With r2SCAN meta-GGA, we obtain for calcium peroxide (Pna2_1) a volume per atom of 12.4 Å³ per atom.

With r2SCAN+rVV10, we obtain for a random substitutional alloy of Ti0.238Zr0.762Te2 (P-3m1) a volume per atom of 30.0 Å³ per atom.

Calculations on Sc6RhTe2 (P-62m) with r2SCAN meta-GGA yield a volume per atom of 22.0 Å³ per atom. Experiment gives Sc6RhTe2 (P-62m) a volume of 22.00 Å³/atom (diffraction).

With r2SCAN meta-GGA, we obtain for HfTi3O8 (P-1) a volume per atom of 10.2 Å³ per atom.

With r2SCAN+rVV10, we obtain for Ca2P2S6 (C2/m) a volume per atom of 24.2 Å³ per atom.

Calculations on a random substitutional alloy of Ti2InN0.5C0.5 (P6_3/mmc) with r2SCAN meta-GGA yield a volume per atom of 14.7 Å³ per atom.

Calculations on Sr2Au3Si (Pmm2) with r2SCAN meta-GGA yield a volume per atom of 24.8 Å³ per atom.

With r2SCAN meta-GGA, we obtain for a random substitutional alloy of Re0.25Ti0.75 (P6_3/mmc) (remark: The cell didn't keep the structure that is given, since the atoms of one kind of site moved 0.41 Å together, its atoms lie 0.40 Å (rms) from their sites and it was strained by 11%, so its values are those of a distorted form) a volume per atom of 16.1 Å³ per atom.

Calculations on Ba2VSi2O8 (P4bm) with r2SCAN+U yield a volume per atom of 14.6 Å³ per atom. Experiment gives Ba2VSi2O8 (P4bm) a volume of 14.53 Å³/atom (diffraction).

With r2SCAN meta-GGA, we obtain for Bi3In5S12 (C2/m) a volume per atom of 23.5 Å³ per atom.

Calculations on Hf3ZrO8 (I-42m) with r2SCAN meta-GGA yield a volume per atom of 11.2 Å³ per atom.

Calculations on a random substitutional alloy of Al1.5In0.5O3 (R-3c) with r2SCAN meta-GGA yield a volume per atom of 9.5 Å³ per atom.